DFT results

CdSb in Pbca, no. 61 by AM05 → G_iso 19.5 GPa, Young's modulus of a randomly oriented polycrystal 51.1 GPa, isotropic Poisson ratio ν 0.309, C11 66.7 GPa, C12 34.0 GPa, C13 28.1 GPa
rock-salt ZrN in Fm-3m, no. 225 by vdW-DF2 → G_iso 128 GPa, Young's modulus of a randomly oriented polycrystal 321 GPa, isotropic Poisson ratio ν 0.257, C11 446 GPa, C12 107 GPa, C13 107 GPa; vs lab value: shear modulus = 157 GPa (cubic rocksalt), Young's modulus = 510 GPa (fcc), Poisson's ratio = 0.25, C11 = 471 GPa (295 K, neutron scattering), C12 = 88 GPa (rock salt)
rock-salt ZrC in Fm-3m, no. 225 by r2SCAN+rVV10 → G_iso 174 GPa, Young's modulus of a randomly oriented polycrystal 418 GPa, isotropic Poisson ratio ν 0.202, C11 484 GPa, C12 109 GPa, C13 109 GPa; vs lab value: shear modulus = 172 GPa (single crystal, 298 K, carbon-deficient, C/Zr 0.89-0.94), Young's modulus = 402 GPa, Poisson's ratio = 0.196 (cubic, polycrystal, 293 K), C11 = 472 GPa (cubic, single crystal, 298 K), C12 = 98.7 GPa (rock salt, single crystal)
211 MAX phase Cr2AlC by r2SCAN+D4 → G_iso 137 GPa, Young's modulus of a randomly oriented polycrystal 325 GPa, isotropic Poisson ratio ν 0.183, C11 355 GPa, C12 66.1 GPa, C13 85.7 GPa; vs lab value: shear modulus = 116 GPa (sample of density 5.1 g/cm3), Young's modulus = 288 GPa (211 MAX phase), Poisson's ratio = 0.2
zinc-blende CdTe by revPBE → G_iso 13.1 GPa, Young's modulus of a randomly oriented polycrystal 34.4 GPa, isotropic Poisson ratio ν 0.318, C11 42.3 GPa, C12 26.0 GPa, C13 26.0 GPa; vs lab value: shear modulus = 14.2 GPa, Young's modulus = 36.52 GPa (cubic), Poisson's ratio = 0.41 (zincblende), C11 = 53.8 GPa (293 K), C12 = 36.7 GPa (cubic)
B2 CuZn by r2SCAN+D4 → G_iso 42.2 GPa, Young's modulus of a randomly oriented polycrystal 115 GPa, isotropic Poisson ratio ν 0.365, C11 153 GPa, C12 136 GPa, C13 136 GPa; vs lab value: shear modulus = 36.9 GPa (298 K, Hill average of single-crystal elastic constants, ultrasonic), Poisson's ratio = 0.356 (298 K, adiabatic, Hill average of single-crystal elastic constants, ultrasonic), C11 = 129.1 GPa (experiment), C12 = 110 GPa (B2, single crystal, 298 K); CuZn (bcc): Young's modulus = 98.067 GPa (polycrystal)
zircon-type TbVO4 by HSE06+D3 → G_iso 54.4 GPa, Young's modulus of a randomly oriented polycrystal 145 GPa, isotropic Poisson ratio ν 0.337, C11 274 GPa, C12 50.5 GPa, C13 91.6 GPa; vs lab value: C11 = 240 GPa, C12 = 55 GPa
LaB6 in Pm-3m, no. 221 by rVV10 → G_iso 129 GPa, Young's modulus of a randomly oriented polycrystal 311 GPa, isotropic Poisson ratio ν 0.202, C11 463 GPa, C12 29.2 GPa, C13 29.2 GPa; vs lab value: Young's modulus = 478.56 GPa (293 K), Poisson's ratio = 0.2, C11 = 474 GPa (single crystal, 200 K, ultrasonic), C12 = 18.2 GPa (single crystal, 300 K, sound velocity)
Ba2YCu3O7 in Pmmm by vdW-DF3-opt2 → G_iso 60.7 GPa, Young's modulus of a randomly oriented polycrystal 157 GPa, isotropic Poisson ratio ν 0.292, C11 229 GPa, C12 125 GPa, C13 71.2 GPa; vs lab value: shear modulus = 63.1 GPa (corrected for porosity, extrapolated to 0 K, by ultrasonic pulse-echo measurement, on a polycrystal), Young's modulus = 182 GPa (orthorhombic, 300 K, self-flux grown, AFM force spectroscopy), Poisson's ratio = 0.163 (4.2% porosity, nominal oxygen content)
trippkeite CuAs2O4 by r2SCANh → G_iso 18.5 GPa, Young's modulus of a randomly oriented polycrystal 47.4 GPa, isotropic Poisson ratio ν 0.282, C11 35.8 GPa, C12 28.1 GPa, C13 18.1 GPa
rock-salt KBr in Fm-3m by r2SCAN+rVV10 → G_iso 9.21 GPa, Young's modulus of a randomly oriented polycrystal 23.5 GPa, isotropic Poisson ratio ν 0.278, C11 44.7 GPa, C12 4.2 GPa, C13 4.2 GPa; vs lab value: shear modulus = 7.9 GPa, Young's modulus = 26.9 GPa (cubic, single crystal), Poisson's ratio = 0.275 (rock salt, 300 K, Hill average of single-crystal constants, ultrasonic pulse), C11 = 34.68 GPa (cubic, single crystal, 298 K), C12 = 5.8 GPa (adiabatic)
PbFeO(BO3) in Pnma by r2SCAN0 → G_iso 42.7 GPa, Young's modulus of a randomly oriented polycrystal 109 GPa, isotropic Poisson ratio ν 0.273, C11 72.6 GPa, C12 46.7 GPa, C13 72.1 GPa